C2 Ge3 Si7 (Cm), neutral silicon monovacancy (site 4 of 7), 36-atom cell
functional: MS0
mean density of states in a window of roughly ±0.4 eV centred on E$_F$: 0.155 states/eV per atom

C2 P1 Sn1 Ta4 (P$\bar{6}$m2)
functional: r2SCAN
mean density of states in a window of roughly ±0.2 eV centred on E$_F$: 0.375 states/eV per atom

Al1 Mo5 Pt1 Ru1 (Pmm2), silver incorporated on the platinum sublattice, 1 in 4
functional: SCAN+rVV10
mean density of states in a window of roughly ±0.4 eV centred on E$_F$: 0.567 states/eV per atom

SrHN (Cmcm), (001) surface, 8.1 Å film
functional: optB88-vdW
remark: doubtful: it includes the strain energy of another functional's geometry
surface energy per unit area: 0.5 J m⁻²

Ag2B2SSe3 (C2), Te substituting for Se (site 1 of 2), 1 in 12
functional: RS-DDH
computed maximum gap around the Fermi energy: 2.350 eV
computed gap between the highest occupied and lowest unoccupied levels: 2.350 eV

Ag1 Au5 Sb1 (P4/mmm), silicon incorporated on the antimony sublattice, 1 in 4
functional: r2SCAN+SOC
remark: doubtful
mean density of states in a window of roughly ±0.4 eV centred on E$_F$: 0.334 states/eV per atom

beta-MoGe2 (I4/mmm)
functional: HSE06
mean density of states in a window of roughly ±0.4 eV centred on E$_F$: 0.108 states/eV per atom

niobium pentoxide (Nb$_2$O$_5$) (Pmmn)
functional: r2SCAN+D3(BJ)
cell volume per atom: 14 Å^3/atom
measured: Nb2O5 (C2/c): volume 11.91 Å³/atom (diffraction)